First-principles data

Formula & Symmetry & Case & Method & Remark & Result & expt. \\
\hline
Ti2VMo5 & #139 & neutral Ti-on-Mo antisite defect (Ti_{Mo}) (next to 8 Mo), 32-atom supercell, elemental reference states & r2SCAN+D3(BJ)-ATM & - & E_f 0.35 eV & - \\
YMn2Pd9 & P4/mmm & V substituting for Mn, 1 in 4 & r²SCAN & not the ground state & DOS within ~0.4 eV of E_F 0.770 states/eV per atom; degree of spin polarisation around E_F 2.74 %; total spin magnetic moment of the cell 15.7 μB; maximum spin magnetic moment on a single atom 4.318 μB & - \\
Hf5Fe4Cu & #123 & (1 1 0)-oriented surface, film 8.7 angstroms in thickness & HSE06 & - & WF 4.28 eV & - \\
EuCdSn & #186 & (10-10)-oriented surface, film 12.7 angstroms in thickness & HSE06 & - & WF 4.46 eV & - \\
6R-tantalum disulfide & - & - & LDA & - & DOS within ~0.4 eV of E_F 0.527 states/eV per atom & - \\
Ti2Co3Al & #65 & - & r²SCAN & - & net spin moment 0.33 μ_B/atom & - \\
KAgF5 & #12 & (1 0 0)-oriented surface, film 12.7 angstroms in thickness & r²SCAN & - & E_surf 0.15 J/m^2 & - \\
ScNbP & #62 & - & HSE06 & - & DOS within ~0.4 eV of E_F 0.319 states/eV per atom & - \\
KNaC2 & Pnma & Cs substituting for K, 1 in 8 & r²SCAN & - & lattice constant a 7.494 angstrom; b lattice parameter 5.487 angstrom; lattice constant c 7.635 angstrom; average distance from the impurity site to the 12 nearest atoms 3.360 angstrom; change in average atomic volume 2.651 % & - \\
VNi2Te3 & P21/m & neutral V interstitial, 24-atom cell, from the pure elements & r2SCAN+D3(BJ) & doubtful: it includes the strain energy of another functional's geometry & E_f -0.62 eV & - \\
Mg2HfSnO6 & #146 & vanadium substituting for Hf, 1 of 4 replaced & PBEsol & - & theoretical largest energy gap near the Fermi level 2.534 eV; theoretical energy separation between the highest filled and lowest empty states 0.000 eV & - \\
MoIrCo3Ni3 & #115 & - & PBEsol & - & DOS within ~0.4 eV of E_F 1.347 states/eV per atom; degree of spin polarisation around E_F -14.24 %; maximum spin magnetic moment on a single atom 0.874 μB & - \\
ordered HfSSe0.5Te0.5 & #6 & In substituting for Hf (InHf) (next to 2 S, 2 Se and 2 Te), 1 of 8 replaced & r2SCAN+rVV10 & doubtful: it includes the strain energy of another functional's geometry & ΔE_sub 3.44 eV & - \\
Cu2ZnGeS2Se2 & #42 & - & r²SCAN & - & lattice constant a 7.620 angstrom; b lattice parameter 7.725 angstrom; lattice constant c 10.92 angstrom & - \\
Rb2SrSn2Se4 & #12 & (0 1 0)-oriented surface, film 8.4 angstroms in thickness & PBEsol & - & CBM depth below vacuum 2.76 eV & - \\
fluorite-type nickel disilicide & - & Mn substituting for Si (MnSi), 1 of 16 replaced & HISS & - & DOS within ~0.4 eV of E_F 0.145 states/eV per atom; degree of spin polarisation around E_F 5.65 %; total spin magnetic moment of the cell 4.72 μB; maximum spin magnetic moment on a single atom 4.162 μB & - \\
InAu2Sb & #187 & - & MACE-MPA-0 (machine-learned potential) & - & elastic stiffness coefficient c44 18.04 GPa; Voigt-Reuss-Hill Poisson ratio ν_VRH 0.413; polycrystalline longitudinal sound velocity 2.928 km s⁻¹; speed of sound (shear waves, polycrystal) 1.128 km s⁻¹; Debye temperature from elastic constants 132.2 K & - \\
NbRuRhAl & #99 & (1 1 0)-oriented surface, film 6.3 angstroms in thickness & r2SCAN+SOC & - & DOS within ~0.2 eV of E_F 0.527 states/eV per atom & - \\
Hg3S2Se & #36 & - & PET-MAD-S 1.6 (machine-learned potential) & - & V/N 27.3 A^3/atom & - \\
Ca2GeS4 & #70 & - & SevenNet-l3i5 (machine-learned potential) & - & enthalpy of formation -1.35 eV/atom & - \\
GeO2 & C2/m & (001) surface, 10.5 Å film & r²SCAN & - & theoretical minimum vertical band gap 3.410 eV & bulk GeO2 (rutile, P42/mnm): band gap 4.6 eV (single crystal, spectroscopic ellipsometry) \\
Mg2LaSi2 & P4/mmm & neutral Si vacancy, 40-atom cell & r2SCAN+SOC & - & DOS within ~0.4 eV of E_F 0.311 states/eV per atom & - \\
TaSn3Se8 & #164 & neutral Se-on-Sn antisite defect (SeSn) (site 2 of 2), supercell of 36 atoms & HSE06+D3(BJ) & - & DOS within ~0.4 eV of E_F 0.165 states/eV per atom & - \\
K2N2Cl & #12 & (0 1 0)-oriented surface, film 8.4 angstroms in thickness & r²SCAN & - & WF 1.46 eV & - \\
Nb3S4 & P63/m & C substituting for S (6-fold site), 1 in 16 & PBEsol+DMFT & - & largest long-lived d-shell local moment in the paramagnetic state 0.229 μB; instantaneous d-shell moment (maximum over sites) 1.696 μB & - \\
Au3Sn2Sb2 & #12 & - & vdW-DF3-opt1 & - & theoretical band gap 0.00 eV & - \\
Fe4NiAl5 & #123 & (1 1 0)-oriented surface, film 4.0 angstroms in thickness & r²SCAN & - & E_surf 1.42 J/m^2 & - \\
MnFe9Pt2 & #123 & - & PBEsol & doubtful & DOS within ~0.4 eV of E_F 1.239 states/eV per atom; degree of spin polarisation around E_F -10.94 %; maximum spin magnetic moment on a single atom 2.576 μB & - \\
Hf3NbAl8 & #8 & - & optB88-vdW & - & DOS within ~0.4 eV of E_F 0.418 states/eV per atom & - \\
K3SeO4F & #140 & Br substituting for F (BrF), 1 of 4 replaced & r2SCAN+D3(BJ) & doubtful: the cell isn't fully relaxed & theoretical largest energy gap near the Fermi level 4.820 eV; theoretical energy separation between the highest filled and lowest empty states 4.820 eV & - \\
Al (aluminum) & - & thin (10-11)-oriented layer, thickness: approx. 11 Å & PBEsol & - & WF 4.15 eV & - \\
Ga2AlBAs4 & #8 & (0 1 0)-oriented surface, film 3.8 angstroms in thickness & HISS & - & theoretical minimum vertical band gap 2.808 eV & - \\